Calculated properties

Task: estimate the optB88-vdW result for 3R-WS2 [R3m] (at 0.5 GPa) (remark: without LO-TO splitting).
Answer: highest zone-center phonon frequency 421 cm-1
As measured, WS2 (P63/mmc) has a highest zone-centre phonon of 438 cm⁻¹ (at 300 K, by infrared reflectance, on a pressed pellet).

Task: estimate the DFT (PBEsol) result for fcc calcium metal [Fm3̄m].
Answer: density 1.639 g/cm³, mean distance to the nearest neighbour 3.858 Å, lattice constant a 5.456 Å and mean distance from the Ca site to its 12 nearest neighbours 3.858 Å
Experimentally, it has a density of 1.54 g/cm³ (fcc, 293 K, macroscopic) and a = 5.58 Å.

Q: What does PBE0+D4 give for Na₄AgF₃Br₂ [Immm] ([010] axis strained uniaxially by +2%)?
A: The calculated band gap is 3.69 eV.

Task: estimate the DFT (PBEsol) result for InGa₄As₅ [R3m] (under 4 GPa pressure).
Answer: volume 22.5 Å³/atom

Task: estimate the DFT (PBEsol) result for cubic tungstia (-0.5% isotropic strain within the (001) plane).
Answer: volume 13.6 Å³/atom
In the lab, unstrained WO3 (P21/c) shows a volume of 13.24 Å³/atom (diffraction).

Q: What does DFT (PBEsol) give for BaSr₃F₈ [Pm3̄m] (remark: doubtful: it includes the strain energy of another functional's geometry)?
A: The formation energy is -3.94 eV/atom.

Task: estimate the GLLB-SC result for Si₂GeO₆ [C222] (remark: doubtful).
Answer: hole mass (harmonic mean over directions) 3.847 m_e

Task: estimate the PET-MAD-S 1.6 (machine-learned potential) result for a 2D sheet of Bi₃SbTe₆.
Answer: formation energy -0.23 eV/atom

Q: What does MACE-MPA-0 (machine-learned potential) give for CsKFe₄As₄ [Cmmm] (uniaxial ε_[100] = -2.25%, ε⊥ = 0)?
A: The energy relative to the unstrained cell is 3.843 meV/atom and the uniaxial stress, positive in tension is -2.667 GPa.

Q: What does DFT (PBEsol) give for Cd5MgS3Se3 [P3m1]?
A: The hole mass (harmonic mean over directions) is 0.299 m_e, the shear modulus (Hill average) is 16.39 GPa, the Young's modulus (Hill average) is 44.76 GPa, the elastic constant C11 is 82.90 GPa and the elastic constant C12 is 44.47 GPa.

Q: What does PET-OMat-S (machine-learned potential) give for SnC₄ [R3m]?
A: The volume is 9.5 Å³/atom.

Task: estimate the DFT (PBE) result for MoAg [Pm3̄m].
Answer: density 10.16 g/cm³, mean distance to the nearest neighbour 2.787 Å, lattice constant a 3.218 Å and shortest distance from Mo to another atom 2.787 Å

Task: estimate the DFT (PBEsol) result for AuPd₃In₄ [P3m1].
Answer: density of states within about 0.2 eV of the Fermi level 0.367 states/eV per atom

Task: estimate the PET-OMat-S (machine-learned potential) result for CuPdNiSn [F4̄3m].
Answer: formation energy -0.23 eV/atom

Q: What does DFT (PBEsol) give for InAlN₂ [P3m1] (-0.5% isotropic strain within the (0001) plane) (remark: without LO-TO splitting)?
A: The highest zone-center phonon frequency is 712 cm-1.

Task: estimate the SevenNet-0 (machine-learned potential) result for ZrVN₂ [P4/mmm].
Answer: lowest optical phonon at the zone centre (negative if imaginary) -139.6 cm⁻¹

Q: What does DFT (PBE) give for AgSbHf₂O₆ [R3] (at the lattice parameters of AgSbTi₂O₆) (remark: doubtful: the result may have an error that comes from the set-up or the analysis)?
A: The mean distance from the Hf site to its first shell of neighbours is 2.028 Å.

Task: estimate the vdW-DF-cx result for GaBNSb [P6̄m2] (at the lattice parameters of AlBNSb).
Answer: lowest optical phonon at the zone centre (negative if imaginary) -266.4 cm⁻¹

Q: What does r2SCAN meta-GGA give for BaSrTi₂O₆ (BST 50/50) [I4mm] (+2.4% isotropic strain within the (001) plane)?
A: The lattice constant a is 5.722 Å, the lattice constant c is 7.808 Å, the density is 5.413 g/cm³, the mean distance to the nearest neighbour is 2.137 Å, the shortest distance from O to its first shell of neighbours is 1.920 Å and the longest distance from O to its first shell of neighbours is 2.023 Å.

Task: estimate the LAK result for AgCuIn₂ [Pmm2] (under 8 GPa pressure).
Answer: calculated band gap 0.00 eV

Q: What does DFT (PBEsol) give for Ga3ScO6 [Cm]?
A: The volume is 10.6 Å³/atom.

Task: estimate the r2SCAN meta-GGA result for Sn₄Ge₂Se₃Te₃ [P2/m] (under 8 GPa pressure).
Answer: volume 24.8 Å³/atom

Task: estimate the rSCAN result for K3ClBr2 [P3m1] (P3m1 order with 12% unlike pairs) (remark: doubtful: it includes the strain energy of another functional's geometry).
Answer: energy relative to the P-6m2 order with 38% unlike pairs 0.709 meV/atom

Q: What does DFT (PBEsol) give for PbTi₂SiO₆ [P4mm] (remark: doubtful: the gap is so narrow that the bands may be crossed or inverted)?
A: The calculated band gap is 0.07 eV.

Task: estimate the DFT (PBE) result for W₂IrNi [Pmmm].
Answer: formation energy -0.11 eV/atom

Q: What does DFT (PBEsol) give for TiCo₆Ge₆ [P6/mmm]?
A: The density of states within about 0.4 eV of the Fermi level is 0.790 states/eV per atom.

Task: estimate the PET-OMat-S+D3(BJ) (machine-learned potential) result for wurtzite indium monoantimonide [P6₃mc].
Answer: volume 35.1 Å³/atom
When InSb (F-43m) is measured, the volume is 33.98 Å³/atom (diffraction).

Task: estimate the EAM (force field) result for CuAl [R-3m].
Answer: volume 14.4 Å³/atom
Experiment gives CuAl (C2/m) a volume of 14.03 Å³/atom (diffraction).

Q: What does WC give for Cd2LaTaN4 [I-4m2] (remark: doubtful: it includes the strain energy of another functional's geometry)?
A: The formation energy is -0.68 eV/atom.

Q: What does PET-OMat-S (machine-learned potential) give for La₂NiSiS₆ [P4/mmm] (under 5 GPa pressure)?
A: The volume is 18.3 Å³/atom.

Q: What does HSE03 give for KCu3S2 [C2/m]?
A: The calculated band gap is 1.38 eV.
Experimentally, it has a band gap of 1.46 eV (powder, UV-vis absorption).

Task: estimate the optB88-vdW result for TaNiAl₂ [I4/mmm] (under 4.5 GPa pressure).
Answer: volume 14.6 Å³/atom